monoclinic HfO$_{2}$ / DFT (LDA) / volume 11.0 Å³ per atom [expt.: volume = 11.53 Å³/atom (diffraction)]
NaMoSO in R3m, #160, (11$\bar{2}$0)-oriented surface, 7.6 Å slab / optB86b-vdW / work function 2.89 eV
Ga$_{2}$NP in R3m, #160, neutral interstitial H atom, 28-atom supercell, referenced to the pure elements / MS2 (remark: doubtful: it includes the strain energy of another functional's geometry) / formation energy -0.03 eV
MgLiBi in F-43m, (110) surface, 4.6 Å film / DFT-PBEsol (remark: doubtful: the cells may differ in a second way, such as a distortion that only some of them made, so their differences needn't come from the stated change) / surface energy 0.26 J/m²
InAlPSb in R3m, #160 / DFT-PBEsol / density of states within about 0.4 eV of the Fermi level 0.103 states/eV per atom
NiW, (110) film, about 9 Å thick, with Ru for the outermost W / DFT-PBE / density of states within about 0.2 eV of the Fermi level 1.052 states/eV per atom
MgZnSSe in P3m1, #156 / PBE0@PBE / calculated smallest direct gap 3.495 eV
tetragonal WSi2 in I4/mmm / WC / density of states within about 0.4 eV of the Fermi level 0.131 states/eV per atom